We ran PBEsol on the Mo3Ta4 (100) surface [C2/m] (15.2-Å-thick slab) and found that its work function is 4.18 eV. We ran r2SCAN on substitutional lead on the antimony site (site 1 of 2) in Ca8Sb5Te [I-4] (1/10 substitution) and found that its energy of substitution is 1.59 eV. We ran r2SCAN on substitutional gallium on the silicon site (next to 2 Ge and 8 W) in GeSi5W10 [C2] (1/10 substitution) and found that its electronic density of states near the Fermi level (within about 0.4 eV) is 0.506 states/eV per atom. We ran HSE06+D3 on a 2D form of BiSbSc2Te6 [Cm] (1L) and found that its cleavage energy E_cl is 0.22 J m⁻². When NiAs-type titanium monoselenide is calculated with GAM, the electronic density of states near the Fermi level (within about 0.4 eV) is 0.561 states/eV per atom. When As6Ca3Hf2Y [C2/m] is calculated with MACE-MPA-0 (machine-learned potential) (remark: without LO-TO splitting), the highest optical phonon frequency at Γ is 218 cm-1. When substitutional platinum on the manganese site in Ca2MnO6Sb [P2_1/m] (1/4 substitution) is calculated with optPBE-vdW (remark: not the ground state; doubtful: it includes the strain energy of another functional's geometry), the energy of substitution is 4.11 eV. When the (110) surface of Sr4AuGa [P4/mmm] (8.2 Å film) is calculated with r2SCAN (remark: doubtful), the electronic density of states near the Fermi level (within about 0.2 eV) is 1.058 states/eV per atom. When substitutional arsenic on the sulfur site (site 1 of 3) in InS6Ti3 [P-3m1] (1/18 substitution) is calculated with r²SCAN+rVV10, the electronic density of states near the Fermi level (within about 0.4 eV) is 0.333 states/eV per atom. We ran HSE06 on Ga2Pd2ScY [P-3m1] and found that its electronic density of states near the Fermi level (within about 0.2 eV) is 0.413 states/eV per atom. When substitutional tungsten on the vanadium site in AlB2-type vanadium diboride (1/8 substitution) is calculated with r2SCAN, the energy of substitution is 1.96 eV. We ran r2SCAN on a neutral oxygen vacancy defect (site 3 of 4) in CdMgO8Zn6 [P3m1] (32-site supercell, all Δμ = 0 relative to the elemental phases) and found that its formation energy is 4.77 eV. When Bi1.5In0.5Se3 (alloy, R-3m) is measured, the band gap is 0.6 eV (film, optical). We ran rVV10 on substitutional bromine on the selenium site (site 2 of 6) in Bi3InSe6 [P2_1/m] (1/24 substitution) and found that its calculated largest spacing between adjacent energy levels near the Fermi level is 0.354 eV and its calculated ε(lowest unoccupied) − ε(highest occupied) is 0.000 eV. When a 2D form of astatine [Cmce] (1L) is calculated with HSE12s, the VBM depth below vacuum is 6.20 eV. We ran LDA on the (100) surface of Zr2Co2Al [Immm] (4.0 Å film) (remark: doubtful) and found that its electronic density of states near the Fermi level (within about 0.2 eV) is 0.744 states/eV per atom. When neutral interstitial platinum in AgPtSr4 [P4/mmm] (24-atom supercell) is calculated with r2SCAN, the greatest distance moved by any host atom is 3.780 Å. We ran r2SCAN on the (10-10) surface of LaRu2NiGa4 [R-3m] (6.0 Å film) and found that its work function is 3.91 eV. We ran HISS on a neutral nitrogen vacancy defect (site 2 of 3) in C3N3NbTi5 [P3m1] (48-atom supercell) and found that its electronic density of states near the Fermi level (within about 0.4 eV) is 0.246 states/eV per atom. We ran r2SCAN on a neutral barium vacancy defect in AlBaFSi [P4/nmm] (32-site supercell, all Δμ = 0 relative to the elemental phases) (remark: doubtful) and found that its formation energy is 5.04 eV. When As substituting for S in 2H-SnS2 [P-3m1] (1 in 18) is calculated with HSE06+D3(BJ) (remark: doubtful: it includes the strain energy of another functional's geometry), the energy of substitution is 2.53 eV. We ran HSE06 on neutral antisite selenium on the lead sublattice in lead(II) selenide [P-3m1] (Pb-rich case, periodic cell with 36 atoms) (remark: doubtful: it includes the strain energy of another functional's geometry) and found that its formation energy is 5.08 eV. We ran mBEEF on the F6GaY (001) surface [Fm-3m] (16.2-Å-thick slab) (remark: doubtful: it includes the strain energy of another functional's geometry) and found that its surface energy per unit area is 0.73 J m⁻². When the (010) surface of VW2GeSi5 [Fmm2] (20.4 Å film) is calculated with r²SCAN+rVV10, the work function is 4.38 eV. When a sheet of HfSn2S3Se3 is calculated with PBEsol (remark: doubtful), the VBM depth below vacuum is 5.93 eV. When LiNbO3 (R3c) is measured, the shear modulus is 68 GPa, the Young's modulus is 170 GPa, the C11 is 203 GPa (trigonal, 298 K), the C12 is 53 GPa (single crystal), the C13 is 75 GPa (single crystal) and the C33 is 245 GPa (trigonal, single crystal, 298 K). When rhombohedral LN [R3c] is calculated with vdW-DF-cx, the modulus of rigidity (Hill average) is 60.30 GPa, the VRH-averaged elastic modulus E is 154.1 GPa, the elastic tensor component C11 is 199.3 GPa, the elastic tensor component C12 is 62.88 GPa, the elastic tensor component C13 is 72.72 GPa and the elastic tensor component C33 is 229.0 GPa. We ran r2SCAN on a neutral zinc vacancy defect in BaPtZn [P6_3/mmc] (24-site supercell, all Δμ = 0 relative to the elemental phases) and found that its formation energy is 1.06 eV. We ran r²SCAN+SOC on the (001) surface of WPt8 [I4/mmm] (3.9 Å film) and found that its electronic density of states near the Fermi level (within about 0.2 eV) is 0.850 states/eV per atom. We ran r2SCAN on a slab cut parallel to the (0001) plane of Mo2Ta5 (approx. thickness: 13 Å, orientation: {111} (parent cubic basis)) and found that its work function is 3.63 eV. When PbSSnTe [P2_1/m] is calculated with r2SCAN, the calculated minimum direct energy gap is 0.705 eV. When a neutral gallium vacancy defect (site 1 of 5) in AlAs2Ga5Sb4 [Pm] (24-site supercell, all Δμ = 0 relative to the elemental phases) is calculated with PBEsol (remark: doubtful), the formation energy is 1.93 eV. When a neutral titanium vacancy defect in CaIn2O6Ti [R3] (40-site supercell, all Δμ = 0 relative to the elemental phases) is calculated with MACE-MPA-0 (machine-learned potential), the formation energy is 14.08 eV. When AlInN2O2Zn2 [Pc] is calculated with MACE-MPA-0 (machine-learned potential), the heat of formation is -1.13 eV/atom.